Computed values

According to BEEF-vdW, ordered Ba1.5Sr0.5GeO4 in Amm2, No. 38 has a hole mass (harmonic mean over directions) of 2.318 m_e.
At the PBEsol level, ScPO4 in P6222, No. 180 shows a calculated band gap of 5.17 eV. As measured, ScPO4 (I41/amd) has an optical gap of 7.5 eV (powder, exciton peak in VUV luminescence excitation spectrum).
At the PBEsol+DMFT level, TiCo4Cu3 in I4/mmm, No. 139 (external pressure of 9 GPa) shows a largest lasting moment of a d shell in the paramagnet of 0.755 μB, a largest instantaneous moment of a d shell of 1.627 μB and a mass enhancement of the quasiparticles of 2.294.
At the r²SCAN level, ordered ZnGa0.5Al0.5 in C2/m, No. 12 shows an energy of formation of 0.07 eV/atom.
According to HSE06+D3(BJ), 1T-TaS2 in P-3m1 (-2.25% uniaxial strain along [11-20], other dimensions held) has a calculated band gap of 0.00 eV.
According to MACE-MPA-0 (machine-learned potential), Mo3RuCN in Imm2 (+1% uniaxial strain along [100]) has an energy relative to the unstrained cell of 1.052 meV/atom and a uniaxial stress, positive in tension of 2.815 GPa.
According to HSE06, Ca3MgZn2N2As2 in Pm (on the lattice of Ca3CdZn2N2As2) has an onset of strong absorption (10 per μm) of 2.778 eV, a reflectance at 589 nm of 26.14 %, a refractive index at 589 nm of 3.091, an extinction coefficient at 589 nm of 0.059, a refractive index at 193 nm of 1.593 and an extinction coefficient at 193 nm of 1.831.
According to PET-MAD-S 1.6 (machine-learned potential), Ti3Mo4 in I4/mmm, No. 139 (+0.8% isotropic strain within the (001) plane) has a volume of 16.3 Å³/atom.
According to r²SCAN, InYSe2 in C2/c, No. 15 (in the unit cell of InBiSe2) has a density of states within about 0.2 eV of the Fermi level of 0.224 states/eV per atom.
According to EAM (force field), PtCoNi14 in Amm2, No. 38 has a shear modulus (Hill average) of 75.42 GPa, a Young's modulus (Hill average) of 198.1 GPa, a Poisson's ratio (Hill average) of 0.313, a longitudinal speed of sound in a polycrystal of 5.240 km/s, a transverse speed of sound in a polycrystal of 2.733 km/s and an elastic Debye temperature of 408.6 K.
According to r²SCAN, TlSbF4 in C2, No. 5 has an energy of formation of -2.35 eV/atom.
According to SevenNet-0 (machine-learned potential), V3RhGaTe8 in R3m, No. 160 has a lowest optical phonon at the zone centre (negative if imaginary) of 52.39 cm⁻¹.